DFT results

* MgZnO2 [C2/m, #12], P = 2.5 GPa: PBEsol V/N 9.4 A^3/atom
* TaMoS4 [P-6m2, #187]: rev-vdW-DF2 V/N 18.6 A^3/atom
* MnFePtNi [Pmmm], -1.5% uniaxial strain along [100]: PBE V/N 13.1 A^3/atom
* GaAlP2 [Cm, #8], (010) in-plane biaxial strain of +1%: GFN1-xTB (tight binding) V/N 22.2 A^3/atom
* wurtzite AlN, -1.6% uniaxial deformation along [11-20]: PBE+D3(BJ) V/N 10.4 A^3/atom [experiment: unstrained AlN (P63mc): volume 10.43 Å³/atom (diffraction)]
* SrAl2ZrO6 [I-42m], at 10 GPa: PBEsol V/N 9.6 A^3/atom
* TiNbSi2 [Immm, #71]: PBEsol V/N 14.8 A^3/atom
* Ti2STe3 [P3m1, #156]: rev-vdW-DF2 V/N 25.2 A^3/atom
* Zr2Nb3N5 [R-3m, #166], P = 4.5 GPa: PET-MAD-S 1.6 (machine-learned potential) V/N 11.1 A^3/atom
* Pt3PdGe4 [Pm, #6]: PBE V/N 16.8 A^3/atom
* W4MoN5 [P-6m2, #187], +3% uniaxial deformation along [0001]: PBEsol V/N 10.2 A^3/atom
* TaWMoP3 [Amm2, #38], -1.2% uniaxial deformation along [100]: PBE V/N 15.1 A^3/atom
* InTe [C2/m]: PBE+D3(BJ) V/N 30.2 A^3/atom [experiment: InTe (Fm-3m): volume 29.22 Å³/atom (diffraction)]
* Bi2TaNbO8 [Pm, #6]: SevenNet-0 (machine-learned potential) V/N 14.8 A^3/atom
* beta-Si3N4 [P63/m], at 9 GPa: r2SCAN V/N 10.1 A^3/atom [experiment: Si3N4 (P63/m) at ambient pressure: volume 10.39 Å³/atom (150 K, diffraction)]
* TiWO5 [Amm2, #38], -0.8% uniaxial deformation along [010]: BLYP V/N 13.6 A^3/atom
* Si2N2O [Cmc2_1, #36], (001) in-plane biaxial strain of +2%: SevenNet-l3i5+D3(BJ) (machine-learned potential) V/N 12.3 A^3/atom [experiment: unstrained Si2N2O (Cmc21): volume 11.76 Å³/atom (diffraction)]
* Al2SiO5 [Cmcm]: PET-MAD-S 1.6+D3(BJ) (machine-learned potential) V/N 9.1 A^3/atom [experiment: Al2SiO5 (P-1): volume 9.13 Å³/atom (diffraction)]
* In2O [Pn-3m, #224]: LDA V/N 20.3 A^3/atom
* In2GaAlN4 [P3m1, #156], P3m1 ordering, 40% unlike pairs: PBEsol V/N 13.1 A^3/atom
* LaYO3 [P-3m1, #164]: r2SCAN V/N 15.0 A^3/atom
* PdPt2NiSi4 [Pm], at 2 GPa: PET-MAD-S 1.6 (machine-learned potential) V/N 14.1 A^3/atom
* MgZnHf2O6 [R3, #146], (0001) in-plane biaxial strain of -0.8%: PET-OMAD-S (machine-learned potential) V/N 11.3 A^3/atom
* rock-salt NbC, P = 10 GPa: PBEsol V/N 10.7 A^3/atom [experiment: NbC (Fm-3m) at ambient pressure: volume 11.16 Å³/atom (diffraction)]
* Ga4SeS3 [P3m1, #156]: revPBE+D3(BJ) V/N 21.9 A^3/atom
* In2SbAs [Cm, #8], R3m-type ordering: PET-OMat-S (machine-learned potential) V/N 33.1 A^3/atom
* gamma-TiAl: PBEsol V/N 15.8 A^3/atom
* Ag6InSn [P4/mmm, #123]: BLYP V/N 21.1 A^3/atom
* La2YAlO6 [P3m1, #156]: PBEsol V/N 13.7 A^3/atom
* TiNbAl6 [C2/m, #12], (100) in-plane biaxial strain of -2.4%: PBEsol V/N 15.0 A^3/atom
* HfTiSe4 [Pc, #7]: PET-MAD-S 1.6 (machine-learned potential) V/N 21.7 A^3/atom
* CdZn3S3Se [P3m1, #156], (0001) in-plane biaxial strain of +4.5%: vdW-DF V/N 25.8 A^3/atom